Calculated properties

compound  space group  system  lab value  theory  remark  result
Au2MnGeSe4  #121  -  -  PBEsol+DMFT  -  maximum dynamically screened moment of a d shell in the paramagnetic state 4.467 μ_B; largest instantaneous d-shell magnetic moment 4.512 μ_B
LuNbSe4  C2/c  -  -  LDA  -  near-Fermi-level density of states (DOS, window half-width ≈ 0.4 eV) 0.164 states/eV per atom
RuRh2Pt  #119  +1.5% [001] uniaxial strain  -  r2SCAN+rVV10  -  near-Fermi-level density of states (DOS, window half-width ≈ 0.2 eV) 1.157 states/eV per atom; mean Fermi speed 4.650 10⁵ m/s; strain energy Es 3.087 meV atom⁻¹; uniaxial stress (tension positive) 4.939 GPa
Ti6O  P-31m  -  -  r2SCAN-L  -  calculated bandgap 0.00 eV
stannite Ag2CoSnS4  -  ε_biax = +1.6% in the (100) plane, all other strains zero  -  PBEsol  -  Γ-point frequency of the computational cell's topmost phonon branch 318.9 cm-1; maximum local spin moment 1.968 μ_B; strain energy Es 4.883 meV atom⁻¹; average in-plane stress (tensile positive) 2.197 GPa
Cu3In  #221  at the lattice parameters of Ag3In  -  HSEsol  -  near-Fermi-level density of states (DOS, window half-width ≈ 0.2 eV) 0.254 states/eV per atom; mean Fermi speed 13.60 10⁵ m/s
BaCaHf2O6  #44  -  -  DD-PBE0  -  calculated bandgap 6.27 eV
Mg3Sb2  P-3m1  -  volume 26.18 Å³/atom (diffraction)  PET-MAD-S 1.6 (machine-learned potential)  -  atomic volume 26.1 Å³/atom
Tl3H2F  #71  P = 1.5 GPa  -  MN15-L  -  calculated bandgap 0.00 eV
Hf2NiSn3  #166  at the lattice parameters of Hf2NiAl3  -  PET-OMat-S (machine-learned potential)  -  lowest Γ-point phonon frequency excluding acoustic modes (imaginary reported as negative) -36.78 cm-1
CsK2RbAu2P2  #6  -  -  DD-RSH-CAM  -  calculated smallest valence-to-conduction band gap at the same k-point 1.938 eV
BaIrPdO6  #149  -2.4% (0001) biaxial strain  -  MACE-MPA-0 (machine-learned potential)  -  strain energy Es 9.487 meV atom⁻¹; average in-plane stress (tensile positive) -3.994 GPa
L12 TiPd3  Pm-3m  -1.5% uniaxial strain along [111]  -  r2SCAN  doubtful: the average over energy may be far from the value at the Fermi level itself, and can even change the other way  near-Fermi-level density of states (DOS, window half-width ≈ 0.2 eV) 0.502 states/eV per atom; mean Fermi speed 2.290 10⁵ m/s
RuNiCuGa  #216  -  -  PET-OMat-S (machine-learned potential)  without LO-TO splitting  top zone-centre optical mode 235 cm-1
Y4N2Br3Cl3  Cm  -  -  PBEsol  -  static relative permittivity 8.2
Hf3Zr5Al4  #8  -  -  r2SCAN+D3(BJ)  -  near-Fermi-level density of states (DOS, window half-width ≈ 0.4 eV) 0.636 states/eV per atom; Zr2Al–Hf2Al mixing energy (P-62m endmembers as reference) 4.264 meV atom⁻¹
CaZr2Ru2  #139  -  -  PBEsol  -  E_form -0.17 eV/atom
CaAl2Ge2O8  #147  -  -  PBEsol  -  lowest Γ-point phonon frequency excluding acoustic modes (imaginary reported as negative) 93.64 cm-1; average high-frequency dielectric constant 2.897; average κL at 300 K 3.978 W/(m K); κph(300 K) perpendicular to the c axis 4.382 W/(m K); κL along the c axis at 300 K 3.170 W/(m K); Tr(κL)/3 at 300 K with zero isotopic mass variance 3.999 W/(m K)
CsPbCO3F  #187  -  volume 18.35 Å³/atom (293 K, diffraction)  PBEsol  -  atomic volume 17.8 Å³/atom
MgScNiCu  #216  -  -  PBEsol  -  atomic volume 15.0 Å³/atom
IrRhZn4Si2  #187  -  -  vdW-DF-cx  -  calculated bandgap 0.00 eV
Fr2CsRbPt2H4  #38  -  -  HISS  -  B0 14 GPa
Zr3Sc3Ru2Pd4  I4/mmm  +1.6% biaxial strain in the (110) plane  -  r2SCAN+SOC  -  atomic volume 18.1 Å³/atom
WZ gallium arsenide  -  -1% (11-20) biaxial strain  GaAs (P63mc): highest zone-centre phonon 267 cm⁻¹ (nanostructure, Raman scattering at room temperature)  PBEsol  without LO-TO splitting  top zone-centre optical mode 269 cm-1
PbSiS4  #82  -  -  PBEsol  -  atomic volume 25.5 Å³/atom
BaSr2MgSi2O8  #164  -  -  HSE06  -  a 5.502 angstrom; c lattice constant 7.009 angstrom; ρ 4.709 g/cm3; average distance from each atom to its closest neighbor 1.849 angstrom
NaLiO  #65  -  -  HSE06  doubtful: the cell and its end members may not have kept one structure  Li2O–Na2O mixing energy (P42/mnm endmembers as reference) 37.20 meV atom⁻¹
In4NP3  #160  +1% (0001) biaxial strain  -  r2SCAN  without LO-TO splitting  top zone-centre optical mode 503 cm-1
HfW  #227  -  -  HISS+SOC  -  calculated bandgap 0.00 eV
Hf3Nb5Ru4  #139  -1% [001] uniaxial strain  -  SevenNet-l3i5 (machine-learned potential)  -  lowest Γ-point phonon frequency excluding acoustic modes (imaginary reported as negative) -30.03 cm-1
Sn3As4  #215  -  -  TPSS  -  calculated bandgap 0.48 eV
Nb5Re  #123  -  -  PBEsol  -  near-Fermi-level density of states (DOS, window half-width ≈ 0.4 eV) 0.890 states/eV per atom; Γ-point frequency of the computational cell's topmost phonon branch 247.2 cm-1